[PBEsol+D3] SnSSe (space group P3m1): conduction-band effective mass = 0.28 m_0
[MACE-MPA-0 (machine-learned potential)] AuSbSSe (space group R3m), under 4 GPa pressure: atomic volume = 27.0 Å³/atom
[GGA-PBEsol] Sr₂PbTiO₆ (space group Fm3̄m): ΔE_f = -2.47 eV atom⁻¹
[HSE06@PBE] Li6O2ClBr (space group P4/mmm), +1% biaxial strain in the (001) plane: computed band gap = 6.16 eV
[PET-MAD-S 1.6 (machine-learned potential)] CuAl2 (space group Cmmm): atomic volume = 14.1 Å³/atom [measured: CuAl2 (I4/mcm): volume 14.96 Å³/atom (diffraction)]
[GGA-PBE] RbAgBr₂ (space group P3̄m1): directionally averaged hole effective mass (harmonic mean) = 1.242 m_0
[GGA-PBE] CdPbS₂ (space group R3m), in the CdHgS₂ lattice (remark: without LO-TO splitting): highest phonon wavenumber at q = 0 (without LO–TO splitting) = 319 cm⁻¹
[r²SCAN] MgCdSn₂O₆ (space group R3), +1% (0001) biaxial strain, out-of-plane dimension fixed: computed band gap = 2.22 eV
[LDA] TaRuCo₂ (space group P4/mmm): atomic volume = 12.2 Å³/atom
[GGA-PBEsol] CuAu-ordered Ga₀.₅Al₀.₅As, +2% (001) biaxial strain, out-of-plane dimension fixed (remark: without LO-TO splitting): highest phonon wavenumber at q = 0 (without LO–TO splitting) = 350 cm⁻¹
[r²SCAN+D3(BJ)] Sn2GeSe6, sheet: ionisation energy = 6.19 eV
[GGA-PBEsol] AlVN₂H (space group P6̄m2), -1% biaxial strain parallel to (0001): near-Fermi-level density of states (DOS, window half-width ≈ 0.2 eV) = 0.256 states/eV per atom, spin polarisation in the vicinity of the Fermi level = -36.26 %, largest atomic spin magnetic moment = 0.627 μB, ΔE vs. the undeformed cell = 2.773 meV per atom, mean in-plane stress (negative in compression) = -4.904 GPa
[GGA-PBEsol] titanium dioxide (TiO₂) (space group P4₂/nmc), under 6 GPa pressure (remark: doubtful: it includes the strain energy of another functional's geometry): relative enthalpy ΔH (vs. fluorite phase) = -115.1 meV per atom
[LDA] ordered Mg₀.₅Hg₀.₅S (space group R3m): K_0 = 63 GPa
[r²SCAN+D3(BJ)] β-indium monoselenide (space group P6₃/mmc) (remark: doubtful: it includes the strain energy of another functional's geometry): ΔE_f = -0.66 eV atom⁻¹ [measured: InSe (phase not stated): formation enthalpy -28 kcal/mol (298 K)]
[EAM (force field)] WMo₆ (space group R3̄), -2% biaxial strain parallel to (0001): atomic volume = 15.4 Å³/atom
[r²SCAN] Ag₂TiCrO₄ (space group Imma): largest atomic spin magnetic moment = 3.740 μB
[PET-OMat-S (machine-learned potential)] GaAl2N3 (space group I-4m2): atomic volume = 11.0 Å³/atom
[MACE-MPA-0 (machine-learned potential)] MgLu₂O₄ (space group I4/mmm) (remark: without LO-TO splitting): highest phonon wavenumber at q = 0 (without LO–TO splitting) = 878 cm⁻¹
[GGA-PBE] Zr₄C₃N (space group R3̄m), in the Ti₄C₃N lattice: near-Fermi-level density of states (DOS, window half-width ≈ 0.2 eV) = 0.162 states/eV per atom
[GFN1-xTB (tight binding)] ZrSi₄C₅ (space group R3m): computed band gap = 0.88 eV
[LDA] cesium thallium trichloride (CsTlCl₃) (space group Fm3̄m), uniaxial strain ε = +2% along [110] (remark: doubtful): directionally averaged hole effective mass (harmonic mean) = 0.575 m_0
[LDA] cubic strontium stannate (space group Pm3̄m): atomic volume = 13.2 Å³/atom [measured: SrSnO3 (Pnma): volume 13.13 Å³/atom (diffraction)]
[r²SCAN] InScAl₂N₄ (space group P3m1), under 9 GPa pressure: atomic volume = 12.1 Å³/atom